DFT results

[GW (G₀W₀@PBE)] cubic perovskite PbSnO3: computed energy gap = 2.19 eV [experimental value: PbSnO3 (Fd-3m): band gap = 2.8 eV (powder, UV-vis diffuse reflectance)]
[Tersoff (force field)] orthorhombic ordered Si0.5Ge0.5 in #51, uniaxially strained by +3.6% along [001]: mean atomic volume = 21.6 Å³ per atom
[WC+SOC] SnS2, 2D slab: harmonic mean of the directional hole effective masses = 0.451 m₀
[SevenNet-l3i5 (machine-learned potential)] tetragonal ordered Ba0.5Sr0.5HfO3 in #123, uniaxially strained by +1% along [001]: E_strained − E_unstrained = 1.270 meV per atom, uniaxial stress (tension positive) = 2.760 GPa
[PET-OMat-S (machine-learned potential)] cubic Ni2MnIn in #225: softest optical mode frequency at q = 0 (negative if unstable) = 146.9 cm^-1
[RPBE] cubic LiGa2 in #225: N(E) within ~0.2 eV of E_F = 0.408 states/eV per atom, Fermi velocity averaged over the Fermi surface = 11.35 10⁵ m/s, isotropic shear modulus μ (Hill approximation) = 4.93 GPa, aggregate Young's modulus Y (VRH) = 14.03 GPa, elastic constant C11 = 36.29 GPa, elastic constant C12 = 28.17 GPa
[LDA] orthorhombic CoNi3Si8 in #47, sheared by +3.38% between the [001] and [100] axes: computed energy gap = 0.00 eV
[rSCAN] tetragonal DyBi2O4Br in #123 (remark: doubtful: it includes the strain energy of another functional's geometry): ΔE_f = -2.21 eV per atom
[PBEsol] tetragonal FeCo2Ni in #123: net magnetic moment μ = 1.57 μB per atom
[MACE-MPA-0+D3(BJ) (machine-learned potential)] Ba3ZrTi2O9 in Cmmm, +3% uniaxial strain along [100], other dimensions held: E_strained − E_unstrained = 10.74 meV per atom, uniaxial stress (tension positive) = 8.133 GPa
[PBEsol] hexagonal Li6CoSn2 in #189: spin polarization P close to the Fermi level = -60.14 %, max. atomic spin moment m_s = 1.392 Bohr magnetons
[PBE] Si3Ge2C3 in Cmm2, +0.75% biaxial strain in the (001) plane: E_strained − E_unstrained = 1.253 meV per atom, half-trace of the in-plane stress tensor (compression negative) = 2.018 GPa
[PBE] monoclinic ordered GeS0.25Se0.5Te0.25 in #6, Pm configuration, 67% heteroatomic pairs (remark: doubtful: it includes the strain energy of another functional's geometry): energy relative to the Pm ordering with 22% unlike pairs = 1.186 meV per atom
[r2SCAN] TiGeO4 in P-421m, -2.25% biaxial strain in the (001) plane: computed minimum direct energy gap = 1.963 eV
[PBEsol] ZrNbO4 in P4/mmm: mean atomic volume = 10.5 Å³ per atom
[PBE] trigonal Al2NAs in #156: crystallographic density D_x = 3.640 g cm⁻³, mean nearest-neighbor separation = 2.062 Å, lattice parameter along the a axis = 3.551 Å, lattice parameter c = 5.969 Å, mean distance between the arsenic site and the 4 closest atoms = 2.378 Å
[PBEsol] cubic Sr2HfPbO6 in #225 (remark: doubtful): harmonic mean of the directional hole effective masses = 1.212 m₀
[PBE] cubic SrTiO3 in Pm-3m, at 8 GPa (remark: without LO-TO splitting): highest Γ-point phonon frequency = 554 cm^-1 [experimental value: SrTiO3 (cubic perovskite, Pm-3m) at ambient pressure: highest zone-centre phonon = 546 cm⁻¹ (earlier experimental reports)]
[PBEsol] monoclinic Hf2TiC3 in #10, (001) plane strained biaxially by -2.4%: N(E) within ~0.4 eV of E_F = 0.147 states/eV per atom, half-trace of the in-plane stress tensor (compression negative) = -14.18 GPa
[r²SCAN+rVV10] WC-type NbN: N(E) within ~0.2 eV of E_F = 0.083 states/eV per atom
[PBE] cubic AlCNi3 in #221, (001) plane strained biaxially by -2.25%: mean atomic volume = 10.4 Å³ per atom
[PBE] orthorhombic Co2PbSb in #38: lattice parameter along the a axis = 3.947 Å, b-axis length = 3.757 Å, lattice parameter c = 9.710 Å
[MEAM (force field)] FeCoNi in Imm2: mean atomic volume = 11.4 Å³ per atom
[r2SCAN] NaMnAlF6 in P321: net magnetic moment μ = 0.56 μB per atom